First-principles data

Crystal	Symmetry	Case	measured	Method	Result
Cs<sub>3</sub>Sc<sub>3</sub>Mo<sub>2</sub>S<sub>10</sub>	C2/m, no. 12	-	-	r²SCAN+rVV10	density ρ 3.81 g cm⁻³; energy above the convex hull of competing phases 116 meV per atom; cohesive energy E<sub>c</sub> 4.77 eV atom⁻¹; electronic DOS g(E<sub>F</sub>) 0.20 per eV per atom
YMg<sub>2</sub>Se<sub>2</sub>I<sub>3</sub>	C2/m, no. 12	-	-	HSE06+D3	magnetic moment per atom 0.00 μB/atom
post-perovskite calcium ruthenium trioxide	-	-	CaRuO3 (Pnma): volume 11.29 Å³/atom (diffraction)	r2SCAN	volume per atom 11.2 A^3/atom
orthorhombic lithium magnesium nitride	-	-	-	r2SCAN	compression modulus 104 GPa
LiTiIrPd	F-43m, no. 216	-	-	r2SCAN	density ρ 10.63 g cm⁻³; energy above the convex hull of competing phases 29 meV per atom; cohesive energy E<sub>c</sub> 5.02 eV atom⁻¹; electronic DOS g(E<sub>F</sub>) 0.20 per eV per atom
Li3CoFe3O8	P1	-	-	r²SCAN+U	E<sub>f</sub> -1.67 eV atom⁻¹
AgHgSI	Pmma, no. 51	-	AgHgSI (low-temperature orthorhombic): density 6.68 g/cm³ (X-ray density)	HSE06+D3	calculated lowest direct bandgap 2.45 eV; density ρ 6.92 g cm⁻³; energy above the convex hull of competing phases 1 meV per atom
FeCoRuGe	F-43m, no. 216	transition: Curie	-	r²SCAN linear response	linear-response mean-field estimate of the Curie point 1558 K; Curie-Weiss temperature from linear response 1199 K; linear-response magnon bandwidth W 708 meV; spin-wave stiffness D from linear response 662 meV Å²
IrTeBr	P-3m1	-	-	HSE06	calculated energy band gap 1.61 eV
RbAuO<sub>2</sub>	Cmcm, no. 63	-	volume 20.89 Å³/atom (diffraction)	r2SCAN	volume per atom 22.2 A^3/atom
YPdAs	P-62m, no. 189	-	-	PBE	volume per atom 19.5 A^3/atom
nickel orthotellurate	P-1, no. 2	-	Ni3TeO6 (R3): formation enthalpy -1265 kJ/mol (powder, 298 K, transpiration vapour pressure)	r²SCAN+U	E<sub>f</sub> -1.20 eV atom⁻¹
KNiFeF<sub>6</sub>	R-3m, no. 166	-	-	r²SCAN+U	calculated lowest direct bandgap 2.73 eV
MgSiO<sub>2</sub>(OH)<sub>2</sub>	P2<sub>1</sub>/c, no. 14	-	MgSiO2(OH)2 (phase H, Pnnm): density 3.47 g/cm³	HSE06+D3	calculated lowest direct bandgap 7.51 eV; density ρ 3.56 g cm⁻³; energy above the convex hull of competing phases 123 meV per atom
Ta<sub>2</sub>CAs	P6<sub>3</sub>/mmc, no. 194	-	-	PBEsol	isochoric thermal pressure coefficient γ<sub>V</sub> at 300 K calculated with PBEsol 4.01 MPa/K
LiCu3Br3Cl	R3m	-	-	r²SCAN+rVV10	E<sub>f</sub> -0.72 eV atom⁻¹
Rb<sub>8</sub>Mn<sub>4</sub>F<sub>19</sub>	Pm-3m, no. 221	-	-	HSE06	volume per atom 19.2 A^3/atom
LiAlC	Pnma, no. 62	-	-	r²SCAN+rVV10	magnetic moment per atom 0.00 μB/atom
Re<sub>2</sub>Os<sub>2</sub>N	P6<sub>3</sub>/mmc, no. 194	-	-	r2SCAN	E<sub>f</sub> -0.03 eV atom⁻¹
RbScF<sub>4</sub>	P2<sub>1</sub>/m, no. 11	-	-	r²SCAN+rVV10	E<sub>f</sub> -3.92 eV atom⁻¹
Cs<sub>4</sub>SnTe<sub>2</sub>Se	Cm, no. 8	temperature: 300	-	Boltzmann equation in r²SCAN+rVV10	BTE-calculated mean phonon thermal conductivity κ<sub>ph</sub> at 300 K using the r²SCAN functional 0.23 W/m-K; lattice thermal conductivity along the least conductive direction at 300 K (BTE, r2SCAN) 0.20 W/m-K; κ<sub>L</sub> anisotropy (max/min) at 300 K from the r²SCAN phonon BTE 1.45; average relative linewidth ⟨Γ/ω⟩ at 300 K from the r2SCAN phonon Boltzmann equation 7.5 %; off-diagonal share of the lattice thermal conductivity at 300 K from r2SCAN Boltzmann transport 32 %
LaAgTi<sub>2</sub>O<sub>6</sub>	P4/mmm, no. 123	-	-	HSE06	calculated energy band gap 3.38 eV
K<sub>2</sub>FeInO<sub>4</sub>	I-4, no. 82	-	-	r²SCAN+rVV10	E<sub>f</sub> -1.75 eV atom⁻¹
TlLaHf<sub>2</sub>S<sub>6</sub>	Pmc2<sub>1</sub>, no. 26	-	-	r²SCAN, of the electrons alone, at long wavelengths	index of refraction (n) 2.937; double refraction 0.064